First-principles data

[HSE06] Si3GeC2 (Cmc21): calculated smallest direct gap = 2.155 eV, harmonic average of the effective mass of holes over crystal directions = 0.564 mₑ
[TPSS] MgTe (Fm-3m): calculated smallest direct gap = 2.474 eV; vs measured: MgTe (F-43m): band gap = 3.5 eV (quoted in the Experimental column of Table 1)
[LDA] monoclinic ordered Sc0.5Ga0.5N (Cm), in the ScAlN2 lattice: calculated smallest direct gap = 0.687 eV
[DD-RSH-CAM] tetragonal Sr3Sc2O6 (I4/mmm): calculated smallest direct gap = 5.391 eV
[r²SCAN] rhombohedral PbHfS3 (R-3), in the BaHfS3 lattice: calculated smallest direct gap = 2.160 eV
[PBEsol+D3(BJ)] C4H12F4O2Se2Sn2 (P-1), at 2 GPa: calculated smallest direct gap = 3.693 eV
[r²SCAN+D3(BJ)] SnBiSe3 (R-3), -0.8% biaxial strain in the (0001) plane: calculated smallest direct gap = 0.339 eV
[evGW0@r²SCAN] ZnGeO3 ilmenite: calculated smallest direct gap = 5.242 eV